| compound | space group | system | functional | energy of formation [eV/atom] | measured |
|---|---|---|---|---|---|
| Y<sub>2</sub>NiSnSe<sub>6</sub> | Pbcn | - | r2SCAN+rVV10 | -1.3 | - |
| ScTi3O6 | Ia-3 | - | r²SCAN | -3.3 | - |
| InBi (indium bismuthide) | Pnma | - | r2SCAN+rVV10 | 0.0 | - |
| Mg<sub>6</sub>SbAs<sub>3</sub> | Ia-3 | - | r2SCANh | -0.7 | - |
| C14 Laves phase NbFe2 | P63/mmc | - | r²SCAN | 0.0 | formation enthalpy -61.505 kJ/mol (298 K) |
| (ClF<sub>6</sub>)(BF<sub>4</sub>) | P4/n | - | r²SCAN | -1.3 | - |
| Nb<sub>2</sub>SeO<sub>6</sub> | P1 | - | r2SCAN+rVV10 | -2.4 | - |
| Ga<sub>3</sub>Te<sub>2</sub> | P-3m1 | - | r2SCAN+rVV10 | -0.3 | - |
| L12 triiron aluminide | - | - | r²SCAN | -0.2 | Fe3Al (Fm-3m): formation enthalpy -78 kJ/mol, or -0.202 eV/atom (assessed experimental data) |
| Hf<sub>3</sub>WN<sub>6</sub> | P1 | - | r²SCAN | -1.5 | - |
| La<sub>2</sub>MgZrSe<sub>6</sub> | Pnnm | NSP calculation | r²SCAN | -1.9 | - |
| FeCoIrPt | P4<sub>2</sub>/mmc | - | r²SCAN | -0.2 | - |
| SeO | P1 | - | r2SCAN+rVV10 | -0.5 | - |
| Lu<sub>6</sub>MgSnO<sub>12</sub> | Pa-3 | NSP calculation | HSE | -3.3 | - |
| Rb<sub>2</sub>NiSe<sub>3</sub> | I4/mmm | - | r²SCAN | -0.7 | - |
| Mg4In14Sb17 | Imm2 | - | r2SCAN+rVV10 | -0.2 | - |